First-principles data

CsIF6 (R-3m); r2SCAN; length of lattice vector a: 5.828 Å; c lattice constant: 16.17 Å; ρ_calc: 3.915 g/cm^3; average distance from each atom to its closest neighbor: 2.155 Å
PbTiAs2O8 (C2/m), +1.5% biaxial strain in the (010) plane; HSE06; length of lattice vector a: 8.492 Å; cell parameter along the b axis: 5.425 Å; c lattice constant: 7.613 Å; ρ_calc: 5.050 g/cm^3; average distance from each atom to its closest neighbor: 1.776 Å; shortest O nearest-neighbour distance: 1.660 Å
Tl₂CdGeS₄ (I4̄2m); r2SCAN; length of lattice vector a: 7.830 Å; c lattice constant: 6.577 Å; ρ_calc: 5.947 g/cm^3; average distance from each atom to its closest neighbor: 2.537 Å
H8TiN2F6 (P-3m1), at 3 GPa; HSE06+D3; length of lattice vector a: 5.770 Å; c lattice constant: 4.564 Å; ρ_calc: 2.498 g/cm^3; average distance from each atom to its closest neighbor: 1.366 Å; shortest F nearest-neighbour distance: 1.863 Å; largest F–ligand distance in the first coordination shell: 2.291 Å [expt.: H8TiN2F6 (P-3m1) at ambient pressure: a = 5.92, c = 4.702 Å (diffraction)]